Simulation summary

crystal & space group & system & functional & calculated band-gap energy [eV] & lab value \\
\hline
rutile tin(IV) oxide & - & ε$_{biax}$ = -1% in the (001) plane & HSE06+D3(BJ) & 2.86 & SnO2 (P42/mnm): band gap = 3.7 eV (n-type) \\
LaNi$_{2}$Ge$_{2}$ & I4/mmm & - & revPBE & 0.00 & band gap = 0 eV (a metal, no gap) \\
ordered Ga$_{0.25}$Al$_{0.75}$Sb$_{0.5}$As$_{0.5}$ & P$\bar{4}$m2 & - & GW (G0W0@PBE) & 1.46 & - \\
beta-plumbous fluoride & - & - & HSE06 & 5.75 & band gap = 5.0 eV (CaF2 type, approximate) \\
RhS$_{2}$ (rhodium disulphide) & P4$_{2}$/mnm & - & PBE & 0.00 & - \\
cubic indium monophosphide & F$\bar{4}$3m & - & HSE06@PBE & 1.32 & band gap = 1.35 eV (sphalerite, at Γ) \\
MgCu2-type ZrZn$_{2}$ & - & -2% [001] uniaxial strain & WC & 0.00 & unstrained ZrZn2 (cubic Laves, MgCu2 type, Fd-3m): band gap = 0 eV (a metal, no gap) \\
Pt$_{5}$InP & P4/mmm & - & LDA & 0.00 & - \\
half-Heusler ScAuSn & - & - & r2SCAN & 0.23 & - \\
L12 Ni$_{3}$Ge & - & at 8 gigapascals & PBEsol & 0.00 & - \\
ordered Ga$_{0.5}$Al$_{0.5}$Sb & P$\bar{4}$m2 & at 6 gigapascals & SCAN & 0.78 & - \\
zincblende aluminium arsenide & F$\bar{4}$3m & +3% strain along [110], no Poisson relaxation & GW (G0W0@PBE) & 1.91 & unstrained AlAs (F-43m): band gap = 2.16 eV (298 K) \\